Computed values

At the DFT-PBEsol level, InHg2CuSe4 (Cm) shows a shear modulus (Hill average) of 17.01 GPa, a Young's modulus (Hill average) of 46.10 GPa, a Poisson's ratio (Hill average) of 0.355, a longitudinal speed of sound in a polycrystal of 3.274 km/s, a transverse speed of sound in a polycrystal of 1.551 km/s and an elastic Debye temperature of 174.7 K.

At the DFT-r2SCAN level, Au4Rb4Se2TeS (Imm2) shows a volume of 34 Å³/atom.

At the SCAN+rVV10 level, CdNa2SiSe2Te2 (C2) (at the lattice parameters of Ag2CdSiSe2Te2) shows a theoretical smallest direct gap of 1.452 eV.

At the MACE-MPA-0 (machine-learned potential) level, Rb2PdAsP (P21/m) shows a bulk modulus of 23 GPa.

At the MACE-MPA-0 (machine-learned potential) level, PdPt2Si (Fmmm) (remark: without LO-TO splitting) shows a highest zone-center phonon of 368 cm-1.

At the B3LYP level, Cu2GeSSe2 (Cmc21) (-1.2% biaxial strain in the (010) plane) shows a theoretical band gap of 1.4 eV.

At the GAM level, IrLiS2 (P-3m1) shows an elastic Debye temperature of 312.2 K.

According to MACE-MPA-0 (machine-learned potential), TiNiGe (Pnma) (+2% uniaxial strain along [010]) has a lowest optical phonon at the zone centre (negative if imaginary) of 81.84 cm⁻¹.

At the DFT-HSE06 level, Ti2RhPtGe2 (P-6m2) shows a formation energy of -0.9 eV/atom.

According to r2SCAN+rVV10, TiNbN (P31m) (at the lattice parameters of NbVN) has a theoretical band gap of 0.0 eV.

At the BEEF-vdW level, SnCdCu2Se3Te (Cm) (biaxially strained by -1% in the (010) plane) shows a lowest optical phonon at the zone centre (negative if imaginary) of 41.45 cm⁻¹.

According to DFT-r2SCAN, B2AsSb (R3m) (+0.8% biaxial strain in the (0001) plane) has a strain normal to the (0001) plane of -0.193 %.

According to PBEsol+DMFT, AlRh2Si2 (P-3m1) has a theoretical band gap of 0.0 eV.

At the DFT-PBEsol level, cotunnite-type PbBr2 (Pnma) shows a volume of 30 Å³/atom. When it is measured, the volume is 30.32 Å³/atom (diffraction).

At the DFT-r2SCAN level, ordered Ga0.5Al0.5N (Pmn21) (biaxially strained by -4.5% in the (001) plane) shows a theoretical smallest direct gap of 3.529 eV.

At the DFT-PBEsol level, KNaPH (P3m1) shows a bulk modulus of 19 GPa.